First-principles data

With DFT-PBEsol, we obtain for V5Ni in Cmmm a lowest Γ-point phonon frequency excluding acoustic modes (imaginary reported as negative) of 145.2 cm-1.
With DFT-PBEsol, we obtain for Sc2CuIn in P4/mmm (pressurized to 1 GPa) (remark: doubtful: differences from other cells or methods may come from unequal k-meshes, smearings or other settings; without LO-TO splitting) a highest-frequency Γ mode without LO–TO splitting of 236 cm-1.
Calculations on Sn4PbSeTe4 in Cm with GAM (remark: doubtful: it relaxed to a cell whose proportions differ from the given one's by over 8%) yield an enthalpy of formation of -0.3 eV per atom.
With DFT-PBEsol, we obtain for BaSrPt in I4mm a bulk resistivity at room temperature of 56 uOhm cm.
Calculations on Ni2Al in Cmc21 with DFT-r2SCAN yield a cell volume per atom of 12 Å³/atom.
With DFT-PBEsol, we obtain for SnTiGe2Te2 in P4mm a cell volume per atom of 22 Å³/atom.
Calculations on Ti3Mo2Ni in P4/mmm with DFT-r2SCAN yield an average DOS within approximately ±0.2 eV of the Fermi level of 1.064 states/eV per atom.
Calculations on Mg2LaYZn4In2 in C222 with DFT-r2SCAN yield a cell volume per atom of 22 Å³/atom.
Calculations on ZrVNiSi3 in Amm2 with HSEsol yield a bulk modulus B0 of 161 GPa.
Calculations on TiZr2Se3S3 in P1 with HSE06+D3(BJ) yield a cell volume per atom of 22 Å³/atom.
Calculations on YFeSi in P4/nmm with OFR2 yield an average DOS within approximately ±0.2 eV of the Fermi level of 0.829 states/eV per atom.
Calculations on NaInSTe in Cc with DFT-r2SCAN (remark: without LO-TO splitting) yield a highest-frequency Γ mode without LO–TO splitting of 314 cm-1.
With r²SCAN+rVV10, we obtain for CaPd2SiAs in I4mm an enthalpy of formation of -0.9 eV per atom.
With PET-OMAD-S (machine-learned potential), we obtain for VRu2Si in P4/mmm (remark: without LO-TO splitting) a highest-frequency Γ mode without LO–TO splitting of 405 cm-1.
Calculations on BaSnSSe in Pmm2 with DFT-PBEsol (remark: without LO-TO splitting) yield a highest-frequency Γ mode without LO–TO splitting of 217 cm-1.
In experiments on CdSe (P63mc), the volume is 28.05 Å³/atom (diffraction). With PET-MAD-S 1.6 (machine-learned potential), we obtain for zincblende CdSe in F-43m a cell volume per atom of 29 Å³/atom.
Calculations on CsYIn2I4Br2 in P1 (+2% strain along [001], no Poisson relaxation) with DFT-PBEsol yield a mean distance to the closest neighbouring atom of 3.048 angstrom, a minimum distance from In to its nearest neighbors of 3.262 angstrom and a longest center-to-vertex distance in the In coordination polyhedron of 3.466 angstrom.
Calculations on Ba3Pd3Zn3CdSi2 in Cm with N12 yield a cell volume per atom of 24 Å³/atom.
With HSEsol, we obtain for Si4Ge3Sn in Cm (-2% biaxial strain parallel to (001)) (remark: doubtful) a computed smallest direct gap of 0.736 eV.
With PET-MAD-S 1.6 (machine-learned potential), we obtain for ε-Ag3Sn in Pmmn (+1.5% uniaxial strain along [010], other dimensions held) a lowest Γ-point phonon frequency excluding acoustic modes (imaginary reported as negative) of 55.01 cm-1.
With DFT-HSE06, we obtain for AgCu2VSe4 in P-42m a computed E_gap of 1.6 eV.
With DD-r²SCANH, we obtain for Mg3Se2Te in Imm2 a computed smallest direct gap of 3.850 eV.
With evGW0@r²SCAN, we obtain for Mg3Ga2O6 in R3m (-2.4% biaxial strain parallel to (0001)) a computed E_gap of 5.3 eV.
With MACE-MPA-0 (machine-learned potential), we obtain for Zr6Sn2O in P-3m1 a lowest Γ-point phonon frequency excluding acoustic modes (imaginary reported as negative) of 74.67 cm-1.
Calculations on Sc2GaAlN4 in P4/mmm with DFT-PBEsol yield a lowest Γ-point phonon frequency excluding acoustic modes (imaginary reported as negative) of 115.3 cm-1.
Calculations on InGa3P3As in R3m with DFT-r2SCAN yield a lowest Γ-point phonon frequency excluding acoustic modes (imaginary reported as negative) of 46.17 cm-1.
With B1WC, we obtain for CsRb2Au3Br6 in C2/m a computed E_gap of 4.5 eV.
Calculations on SbAs2P9 in P1 with rVV10 yield a density of 3.484 g/cm3, a mean distance to the closest neighbouring atom of 2.336 angstrom, a lattice constant a of 5.739 angstrom, a b lattice parameter of 6.721 angstrom, a cell parameter along the c axis of 7.128 angstrom and a mean nearest-neighbour (NN) distance of arsenic for a coordination number of 3 of 2.444 angstrom.
Calculations on NbRuRhAl in I-4m2 with SevenNet-l3i5 (machine-learned potential) yield an enthalpy of formation of -0.7 eV per atom.
Calculations on Sc2HfInC in P4/mmm (+1.5% uniaxial deformation along [110]) with r²SCAN+rVV10 yield a computed E_gap of 0.0 eV.
Calculations on LiAlS2O8 in C2/m with r²SCAN+D3(BJ) yield a lowest Γ-point phonon frequency excluding acoustic modes (imaginary reported as negative) of 128.7 cm-1, a one-third of the trace of the high-frequency dielectric tensor of 2.567 and a directionally averaged long-wavelength refractive index of 1.602.
In experiments on IrMn (P4/mmm), the volume is 13.53 Å³/atom (diffraction). With SevenNet-l3i5 (machine-learned potential), we obtain for L10 IrMn a cell volume per atom of 13 Å³/atom.